First-principles data

NbRuGe (P-6m2) by SCAN → V/N 15.2 Å3/atom
Si4GeSn3 (Pmm2), +1.6% biaxial strain in the (010) plane, other dimensions held by rVV10 → near-Fermi-level density of states (DOS, window half-width ≈ 0.2 eV) 0.066 states/eV per atom, E_strain 5.569 meV/atom, average in-plane stress (tensile positive) 2.006 GPa
HfZr2TiO8 (I-42m), +2% biaxial strain in the (001) plane by PBEsol → calculated smallest valence-to-conduction band gap at the same k-point 3.453 eV
Ga5Sr (P6/mmm) by PBEsol → D_calc 5.958 g/cc, average nearest-neighbor distance 2.798 Å, cell length a 4.552 Å, lattice parameter c 6.774 Å, mean radius of the first coordination shell around the gallium site 3.022 Å
Au2InSb2Sn (R3m) by HSE06 → near-Fermi-level density of states (DOS, window half-width ≈ 0.2 eV) 0.358 states/eV per atom
ZnSiO3 (zinc metasilicate) (C2/m) by rigid-ion Morse (force field) (remark: doubtful: it relaxed to a cell whose proportions differ from the given one's by over 8%) → V/N 10.8 Å3/atom [experiment: ZnSiO3 (C2/c): volume 11.05 Å³/atom (diffraction)]
Al2FeIr2PtTi2 (P-4m2) by HSE06 → C13 156.9 GPa, C33 341.6 GPa, C44 137.7 GPa, maximum site-projected spin moment 1.327 μ_B, polycrystalline Poisson's ratio ν (Hill average) 0.227, longitudinal sound velocity v_l (polycrystalline) 5.073 km/s
BaSiSnSrZn2 (P3m1) by PBEsol → V/N 26.7 Å3/atom
AlNNbTi (P-6m2) by PET-MAD-S 1.6 (machine-learned potential) → arithmetic mean of the Voigt and Reuss shear moduli 103.3 GPa, Hill Young's modulus E_H 253.3 GPa, C11 263.1 GPa, C12 62.45 GPa, C13 118.4 GPa, C33 271.4 GPa
AgLaPbSeTe2 (Cmcm) by HSE06 → calculated bandgap 1.67 eV
SeS (selenium monosulfide) (P1), +3% biaxial strain in the (010) plane by rVV10 (remark: doubtful: it relaxed to a cell whose proportions differ from the given one's by over 8%) → V/N 25.7 Å3/atom
AlAs6Ga4In (P3m1) by LDA → V/N 23.1 Å3/atom
isoferroplatinum (FePt3), -0.8% biaxial strain in the (001) plane by r²SCAN (remark: not the ground state) → V/N 14.6 Å3/atom [experiment: unstrained FePt3 (Pm-3m): volume 14.42 Å³/atom (diffraction)]
PbZnO2 (Pnma), at 8 GPa by PBEsol → minimum optical phonon frequency ω_min at the Γ point (imaginary modes negative) 40.00 1/cm
ZnCo3Al2 (P4/mmm) by PBEsol → ρλ perpendicular to the c-axis 13.34 10⁻¹⁶ Ω m², ρλ product along [001] 22.05 10⁻¹⁶ Ω m², polycrystalline Poisson's ratio ν (Hill average) 0.247, longitudinal sound velocity v_l (polycrystalline) 6.913 km/s, S-wave velocity of the polycrystalline material 4.008 km/s, Debye temperature from elastic constants 591.1 K
CdMg3S2Te2 (Pm), -0.75% biaxial strain in the (001) plane by r²SCAN → distance from Te to its farthest first-shell neighbor 2.802 Å, out-of-plane strain ε_⊥ for the (001) orientation 0.555 %